{"compound": "Si2CGe", "space_group": "I-42d", "method": "PET-OMat-S (machine-learned potential)", "atomic volume [Å3/atom]": 15.1}
{"compound": "L12 TiAl3", "system": "-0.5% uniaxial strain parallel to [110]", "method": "HSE06", "atomic volume [Å3/atom]": 15.4}
{"compound": "ZnCrF6", "space_group": "R-3", "system": "+1.2% uniaxial strain along [0001]", "method": "MACE-MPA-0 (machine-learned potential)", "atomic volume [Å3/atom]": 13.7}
{"compound": "Cu2ZnGeS2Se2", "space_group": "Fmm2", "method": "HSE06", "atomic volume [Å3/atom]": 20.4}
{"compound": "In4GaN5", "space_group": "Immm", "method": "r2SCAN+D3(BJ)-ATM", "atomic volume [Å3/atom]": 11.9}
{"compound": "GeSiC", "space_group": "Imm2", "method": "vdW-DF-cx", "atomic volume [Å3/atom]": 14.5}
{"compound": "TaCoGe", "space_group": "P4/nmm", "system": "-0.75% uniaxial strain parallel to [001]", "method": "HISS", "atomic volume [Å3/atom]": 13.6}
{"compound": "SeS", "space_group": "P1", "method": "r2SCAN+rVV10", "remark": "doubtful: it relaxed to a cell whose proportions differ from the given one's by over 8%", "atomic volume [Å3/atom]": 25.7}
{"compound": "Ba2Pd2Si3Ge3", "space_group": "C2", "method": "HSE06", "atomic volume [Å3/atom]": 20.6}
{"compound": "K2NaNbO8", "space_group": "I-42m", "method": "optB88-vdW+U", "atomic volume [Å3/atom]": 14.0}
{"compound": "Co2SnGe2", "space_group": "P-3m1", "method": "BLYP", "atomic volume [Å3/atom]": 17.0}
{"compound": "CdScGaSe2Te2", "space_group": "C2", "method": "MACE-MPA-0 (machine-learned potential)", "atomic volume [Å3/atom]": 32.7}
{"compound": "MgRh5", "space_group": "R32", "system": "-1.2% (0001) biaxial strain", "method": "r²SCAN", "atomic volume [Å3/atom]": 13.8}
{"compound": "Sc2GeSe", "space_group": "R-3m", "method": "HSE12", "atomic volume [Å3/atom]": 20.9}
{"compound": "Ga2AsSb", "space_group": "P3m1", "system": "+2.4% uniaxial strain parallel to [11-20]", "method": "r2SCAN+D3(BJ)", "atomic volume [Å3/atom]": 25.7}
{"compound": "InGaAl2P4", "space_group": "Cm", "system": "-4.5% biaxial strain in the (001) plane", "method": "MS1", "atomic volume [Å3/atom]": 20.6}
{"compound": "Pd2AuIn", "space_group": "P4/mmm", "method": "PBEsol", "atomic volume [Å3/atom]": 16.2}
{"compound": "Hf2GaC", "space_group": "P6_3/mmc", "method": "HSE06", "atomic volume [Å3/atom]": 16.3}
{"compound": "AgInSnS4", "space_group": "I-4", "method": "PBEsol", "atomic volume [Å3/atom]": 24.3}
{"compound": "Ta3W6Nb2Mo", "space_group": "Immm", "method": "PBEsol", "atomic volume [Å3/atom]": 16.3}
{"compound": "RuSn2", "space_group": "I4/mcm", "observed": "volume 19.37 Å³/atom (diffraction)", "method": "r2SCAN+D3(BJ)", "atomic volume [Å3/atom]": 19.3}
{"compound": "Ti4SbN2S", "space_group": "P-6m2", "method": "BEEF-vdW", "atomic volume [Å3/atom]": 13.5}
{"compound": "TaNb4Mo", "space_group": "Cmmm", "system": "+1% uniaxial strain parallel to [100]", "method": "PET-OMAD-S (machine-learned potential)", "atomic volume [Å3/atom]": 17.2}
{"compound": "Sn2TeS6", "space_group": "P-31m", "method": "LDA", "atomic volume [Å3/atom]": 22.2}